Simulation summary

Task: estimate the TPSS result for rutile GeO2 (100) (11.0-Å-thick slab).
Answer: theoretical band gap 2.46 eV
In the lab, bulk GeO2 (rutile, P42/mnm) shows a band gap of 4.68 eV (10 K, optical absorption).

Q: What does PW91 give for Zr2CSn MAX phase (#194)?
A: The D(E) averaged from about 0.4 eV below to about 0.4 eV above EF is 0.398 states/eV per atom.

Q: What does PBEsol give for ordered GaP0.5As0.5 (11-20) (#156) (5.9-Å-thick slab)?
A: The E_vac − E_VBM is 5.48 eV.

Q: What does PBE give for the (001) surface of NiB (Cmcm) (7.4 Å film) (remark: doubtful: it includes the strain energy of another functional's geometry)?
A: The surface energy per unit area is 2.61 J m⁻².

Task: estimate the PBEsol result for the (001) face of palladium boride Pd3B (#62) (9.7-Å-thick slab).
Answer: ⟨dNN⟩ 2.095 angstrom, film thickness t from the outermost nuclear positions 7.944 angstrom and shortest nearest-neighbor distance 2.019 angstrom

Q: What does r2SCAN give for a neutral vacant nitrogen site (Va(N)) (next to 6 Mo) in vanadium molybdenum nitride VMo3N4 (#164) (32 atoms per supercell)?
A: The average outward movement of the atoms coordinating the defect site is -0.013 angstrom and the displacement d_max of the most displaced host atom is 0.064 angstrom.

Q: What does HSEsol give for an isolated sheet of GeSSe (#156) (number of layers: 4) (remark: doubtful: the step to a band edge, which was taken from another method's bands, may not hold here)?
A: The theoretical minimum direct band gap is 0.809 eV.

Task: estimate the PBE+D3(BJ) result for Sc2SeTe2 (#166).
Answer: D(E) averaged from about 0.2 eV below to about 0.2 eV above EF 0.113 states/eV per atom

Task: estimate the PBE result for the lead molybdenum oxide Pb2MoO5 (#12).
Answer: cell volume per atom 18.6 A^3/atom
In experiments on Pb2MoO5 (C2/m), the volume is 16.98 Å³/atom (diffraction).

Q: What does PBEsol give for S substituting for P in zinc-blende GaP (F-43m) (1 in 16)?
A: The ΔE_sub is 0.65 eV.

Task: estimate the LDA result for the vanadium tin sulfide VSnS4 (#10).
Answer: D(E) averaged from about 0.2 eV below to about 0.2 eV above EF 0.514 states/eV per atom, near-EF spin polarization 27.66 % and largest single-site spin moment (m_max) 0.515 μ_B

Q: What does MACE-MPA-0+D3(BJ) (machine-learned potential) give for BaTeS2 (100) (#113) (14.4-Å-thick slab)?
A: The surface energy per unit area is 0.53 J m⁻².

Q: What does HSE06@PBE give for the (110) surface of stishovite (SiO2) (P42/mnm) (8.9 Å film)?
A: The theoretical band gap is 5.43 eV.
Experimentally, bulk SiO2 (P42/mnm) has an optical gap of 8.75 eV (single crystal, 290 K, optical absorption threshold).

Q: What does MACE-MPA-0 (machine-learned potential) give for rosiaite-type CaSb2O6 (11-20) (8.0-Å-thick slab)?
A: The surface energy per unit area is 1.28 J m⁻².

Task: estimate the PBEsol result for a fluorine atom occupying an oxygen lattice site (F(O)) (6-fold site) in barium strontium niobium oxide Ba3SrNb2O9 (#164) (1 out of 18).
Answer: ΔE_sub 0.21 eV

Q: What does PBEsol give for Cu4IBr3 (P-43m)?
A: The cell volume per atom is 22.9 A^3/atom.